Calculated properties

| Crystal | Symmetry | System | Method | Remark | Result | observed |
|---|---|---|---|---|---|---|
| Be8Se7O | P3m1, #156 | - | r2SCAN | - | calculated bandgap 2.53 eV | - |
| Sr2AuIn3 | Cm | - | r²SCAN+SOC | - | mean density of states in a window of roughly ±0.2 eV centred on EF 0.452 states/eV per atom | - |
| Ga4AlSb3As2 | Imm2, #44 | - | vdW-DF3-opt2 | - | calculated bandgap 0.00 eV | - |
| tetragonal BaPbO3 | I4/mcm, #140 | - | PBEsol | - | mean atomic volume 15.6 A^3/atom | BaPbO3 (C2/m): volume = 15.47 Å³/atom (diffraction) |
| MnZn3Te4 | P-42m | - | r2SCAN | - | orientationally averaged effective hole mass (harmonic average) 0.363 mₑ; max. atomic spin moment ms 4.476 μ_B | - |
| ZrTe | P4/nmm, #129 | - | PET-OMAD-S (machine-learned potential) | doubtful: it relaxed to a cell whose proportions differ from the given one's by over 8% | elastic stiffness constant C44 14.25 GPa; isotropic Poisson ratio (VRH) 0.177; longitudinal sound velocity vl (polycrystalline) 3.279 km s⁻¹; speed of sound (shear waves, polycrystal) 2.055 km s⁻¹; Debye temperature from elastic constants 228.1 K | - |
| alpha-Zn2V2O7 | - | - | SevenNet-0+D3(BJ) (machine-learned potential) | - | mean atomic volume 13.4 A^3/atom | Zn2V2O7 (C2/m): volume = 12.71 Å³/atom (diffraction) |
| InGa5As5Sb | P3m1, #156 | - | HSE06 | - | calculated direct band gap 0.250 eV | - |
| cubic CaSiO3 perovskite | Pm-3m | - | CHGNet 0.3.0+D3(BJ) (machine-learned potential) | - | lowest zone-center optical phonon frequency (negative if imaginary) 211.3 cm⁻¹ | - |
| NbZr2Zn3 | P4/mmm, #123 | - | r2SCAN | - | length of lattice vector a 3.413 angstrom; length of lattice vector c 9.036 angstrom; crystallographic density Dx 7.440 g/cm³; ⟨dNN⟩ 2.812 angstrom; average distance from Nb to its 8 nearest neighbors 2.773 angstrom | - |
| Sc5FeS6 | P-31m, #162 | - | PBEsol | not the ground state | elastic stiffness constant C13 86.69 GPa; elastic stiffness constant C33 199.9 GPa; elastic stiffness constant C44 84.74 GPa; max. atomic spin moment ms 2.477 μ_B; isotropic Poisson ratio (VRH) 0.262; longitudinal sound velocity vl (polycrystalline) 6.873 km s⁻¹ | - |
| Cd3Mg2Se2Te3 | R3m, #160 | - | AM05 | - | E_f -0.62 eV/atom | - |
| TaRuIrCu | Pmmm | - | PET-OMat-S (machine-learned potential) | - | incompressibility 242 GPa | - |
| PrSeF | P4/nmm, #129 | constrained to the PrSF lattice | PBEsol | - | lowest zone-center optical phonon frequency (negative if imaginary) 87.51 cm⁻¹ | - |
| K4Sr4AsPBi2 | I4mm, #107 | - | r2SCAN | - | lowest zone-center optical phonon frequency (negative if imaginary) -25.63 cm⁻¹ | - |
| Cd4SnS5 | I4/mmm, #139 | at 1 GPa | HSE06 | - | calculated bandgap 0.00 eV | - |